{"compound": "Al2PdPt8", "space_group": "#2", "system": "neutral Al-site vacancy (V_Al), cell size N_atoms = 33", "method": "HSEsol", "mean density of states in a window of roughly ±0.4 eV centred on E_F [states/eV per atom]": 0.540}
{"compound": "Ge2BiGaTe5", "space_group": "R3m", "system": "neutral Ge vacancy (site 2 of 2), 36-atom cell", "method": "r2SCAN", "mean density of states in a window of roughly ±0.4 eV centred on E_F [states/eV per atom]": 0.321}
{"compound": "Nb5Si3", "space_group": "#69", "system": "Ge-on-Si substitution (Ge_Si) (9-fold site), 1 of 12 replaced", "method": "r2SCAN", "mean density of states in a window of roughly ±0.4 eV centred on E_F [states/eV per atom]": 0.393}
{"compound": "HgMgSn2Te4", "space_group": "#10", "system": "neutral interstitial Li (Li_i), cell size N_atoms = 32", "method": "r2SCAN", "mean density of states in a window of roughly ±0.4 eV centred on E_F [states/eV per atom]": 0.270}
{"compound": "CoCu2O2S2Sr2", "space_group": "#139", "method": "r2SCAN", "mean density of states in a window of roughly ±0.4 eV centred on E_F [states/eV per atom]": 0.135, "spin polarization near E_F [%]": -68.22, "largest atomic spin magnetic moment [Bohr magnetons]": 2.441, "lab value": "ordered moment 3.81 μB (for Co, powder neutron diffraction)"}
{"compound": "Ca2PRh3", "space_group": "#166", "system": "Ni-on-Rh substitution (Ni_Rh), 1 of 12 replaced", "method": "PBEsol", "mean density of states in a window of roughly ±0.4 eV centred on E_F [states/eV per atom]": 0.496}
{"compound": "Mo4Cr", "space_group": "I4/m", "method": "r2SCAN", "mean density of states in a window of roughly ±0.4 eV centred on E_F [states/eV per atom]": 0.655}
{"compound": "LaNi4Sc", "space_group": "#216", "system": "Zr-on-Sc substitution (Zr_Sc), 1 of 4 replaced", "method": "PBEsol", "mean density of states in a window of roughly ±0.4 eV centred on E_F [states/eV per atom]": 0.727}
{"compound": "Au3La2RhZn4", "space_group": "#115", "system": "neutral La on the Zn site (La_Zn) (site 2 of 3), cell size N_atoms = 30", "method": "PBEsol", "mean density of states in a window of roughly ±0.4 eV centred on E_F [states/eV per atom]": 0.624}
{"compound": "CoMo3", "space_group": "#223", "system": "Fe-on-Co substitution (Fe_Co), 1 of 8 replaced", "method": "LDA", "mean density of states in a window of roughly ±0.4 eV centred on E_F [states/eV per atom]": 1.194, "spin polarization near E_F [%]": -7.32, "total spin moment per cell [Bohr magnetons]": 8.145, "largest atomic spin magnetic moment [Bohr magnetons]": 1.571}
{"compound": "CoNi4PdPt2Si4", "space_group": "#107", "method": "LDA", "mean density of states in a window of roughly ±0.4 eV centred on E_F [states/eV per atom]": 0.365, "mixing enthalpy with respect to P4mm PtPdNi2Si2 and P4mm PtCoNi2Si2 [meV atom⁻¹]": -1.785}
{"compound": "Ca3Mg2Al7", "space_group": "C2/m", "method": "HSE06", "mean density of states in a window of roughly ±0.4 eV centred on E_F [states/eV per atom]": 0.350}